Calculated properties

Be [No. 194], at p = 4.5 GPa
functional: PBEsol
unit-cell parameter a: 2.228 Å
c: 3.530 Å
density ρ: 1.972 g/cc
avg. NN distance r_NN: 2.184 Å
shortest Be–neighbor distance in the first coordination shell: 2.184 Å
longest Be–neighbour distance in the first coordination sphere: 2.228 Å
lab value: Be (HCP, P63/mmc) at ambient pressure: density 1.85 g/cm³ (298 K); Be (α, hcp (A3), P63/mmc) at ambient pressure: a = 2.29, c = 3.61 Å

CaMg2Sb2 [No. 12]
functional: PBEsol
unit-cell parameter a: 8.034 Å
length of lattice vector b: 4.648 Å
c: 7.462 Å
density ρ: 3.960 g/cc
avg. NN distance r_NN: 2.919 Å
mean interatomic distance between calcium and its 6 nearest neighbouring atoms: 3.230 Å
lab value: CaMg2Sb2 (Al2CaSi2 type, P-3m1): density 3.95 g/cm³ (direct density measurement)

GeSiC2 [No. 115], -0.5% uniaxial deformation along [001]
functional: PBEsol
unit-cell parameter a: 3.159 Å
c: 4.430 Å
density ρ: 4.684 g/cc
avg. NN distance r_NN: 1.913 Å
shortest C–neighbor distance in the first coordination shell: 1.895 Å
longest C–neighbour distance in the first coordination sphere: 1.965 Å

L21 HfPd2Al
functional: PBEsol
unit-cell parameter a: 6.348 Å
density ρ: 10.86 g/cc
avg. NN distance r_NN: 2.749 Å
lab value: a = 6.367 Å (295 K, powder X-ray diffraction)

BaCu2S2 [I4/mmm], +3% biaxial strain in the (001) plane
functional: PBEsol
unit-cell parameter a: 3.955 Å
c: 12.10 Å
density ρ: 5.767 g/cc
avg. NN distance r_NN: 2.558 Å
shortest Cu–neighbor distance in the first coordination shell: 2.379 Å
longest Cu–neighbour distance in the first coordination sphere: 2.379 Å
lab value: unstrained BaCu2S2 (I4/mmm): a = 3.91 Å

rhombohedral NaN3, at p = 6 GPa
functional: PBEsol
unit-cell parameter a: 3.341 Å
c: 15.24 Å
density ρ: 2.199 g/cc
avg. NN distance r_NN: 1.473 Å
shortest N–neighbor distance in the first coordination shell: 1.177 Å
longest N–neighbour distance in the first coordination sphere: 1.177 Å
lab value: NaN3 (CsCl2I type, R-3m) at ambient pressure: a = 3.637, c = 15.209 Å; NaN3 (F5_1, trigonal, R-3m) at ambient pressure: density 1.846 g/cm³

MgGeN2 [No. 156], +1.5% (0001) biaxial strain
functional: PBEsol
unit-cell parameter a: 3.257 Å
c: 5.335 Å
density ρ: 4.233 g/cc
avg. NN distance r_NN: 1.887 Å
shortest Mg–neighbor distance in the first coordination shell: 2.003 Å
longest Mg–neighbour distance in the first coordination sphere: 2.153 Å
lab value: unstrained MgGeN2 (Pna21): density 4.41 g/cm³ (X-ray density, X-ray powder diffraction)

rock-salt LaSb
functional: PBEsol
unit-cell parameter a: 6.450 Å
density ρ: 6.452 g/cc
avg. NN distance r_NN: 3.225 Å
mean interatomic distance between antimony and its 6 nearest neighbouring atoms: 3.225 Å
lab value: a = 6.48 Å (NaCl type (B1))

monoclinic ZrO2, at p = 6 GPa
functional: PBEsol
unit-cell parameter a: 5.041 Å
length of lattice vector b: 5.217 Å
c: 5.159 Å
density ρ: 6.099 g/cc
avg. NN distance r_NN: 2.062 Å
shortest O–neighbor distance in the first coordination shell: 2.032 Å
lab value: ZrO2 (monoclinic (baddeleyite), P21/c): a = 5.145, b = 5.208 Å (on the paper's own axes); ZrO2 (monoclinic, P21/c) at ambient pressure: density 5.7 g/cm³

cubic CsCdCl3 [No. 221]
functional: r2SCAN
unit-cell parameter a: 5.260 Å
density ρ: 4.013 g/cc
avg. NN distance r_NN: 2.848 Å
lab value: a = 5.2 Å (diffraction); CsCdCl3 (P63/mmc): density 3.96 g/cm³ (single crystal, measured density)

wurtzite ZnTe, +2.4% uniaxial deformation along [0001]
functional: PBEsol
unit-cell parameter a: 4.248 Å
c: 7.197 Å
density ρ: 5.699 g/cc
avg. NN distance r_NN: 2.627 Å
shortest Zn–neighbor distance in the first coordination shell: 2.627 Å
longest Zn–neighbour distance in the first coordination sphere: 2.658 Å
lab value: unstrained ZnTe (cubic, F-43m): density 5.636 g/cm³ (single crystal, 298 K); unstrained ZnTe (hexagonal high-temperature form, P63mc): a = 4.31, c = 7.09 Å (high-temperature form, above 430 C)

rhombohedral BaTiO3, +0.5% (0001) biaxial strain
functional: r2SCAN
unit-cell parameter a: 5.706 Å
c: 6.972 Å
density ρ: 5.909 g/cc
avg. NN distance r_NN: 2.065 Å
shortest O–neighbor distance in the first coordination shell: 1.886 Å
longest O–neighbour distance in the first coordination sphere: 1.886 Å
lab value: unstrained BaTiO3 (P4mm): density 6.017 g/cm³; unstrained BaTiO3 (rhombohedral, R3m): a = 5.656, c = 6.951 Å (hexagonal axes)

SnSi5 [No. 119], +1.5% (001) biaxial strain
functional: r2SCAN
unit-cell parameter a: 4.030 Å
c: 16.75 Å
density ρ: 3.164 g/cc
avg. NN distance r_NN: 2.424 Å
shortest Si–neighbor distance in the first coordination shell: 2.395 Å
longest Si–neighbour distance in the first coordination sphere: 2.561 Å

D022 VAl3 [No. 139], at p = 6 GPa
functional: r2SCAN
unit-cell parameter a: 3.693 Å
c: 8.124 Å
density ρ: 3.954 g/cc
avg. NN distance r_NN: 2.611 Å
shortest Al–neighbor distance in the first coordination shell: 2.611 Å
longest Al–neighbour distance in the first coordination sphere: 2.745 Å
lab value: VAl3 (I4/mmm) at ambient pressure: a = 3.78, c = 8.321 Å (diffraction)

WC-type MoC, at p = 5 GPa
functional: PBEsol
unit-cell parameter a: 2.877 Å
c: 2.796 Å
density ρ: 8.944 g/cc
avg. NN distance r_NN: 2.171 Å
shortest C–neighbor distance in the first coordination shell: 2.171 Å
longest C–neighbour distance in the first coordination sphere: 2.171 Å
lab value: MoC (simple hexagonal, P-6m2) at ambient pressure: a = 2.893 Å; MoC (γ, hexagonal, P-6m2) at ambient pressure: density 8.7 g/cm³

rock-salt KCl
functional: PBEsol
unit-cell parameter a: 6.224 Å
density ρ: 2.054 g/cc
avg. NN distance r_NN: 3.112 Å
lab value: a = 6.29 Å (298 K), density 1.99 g/cm³ (sylvite, specific gravity)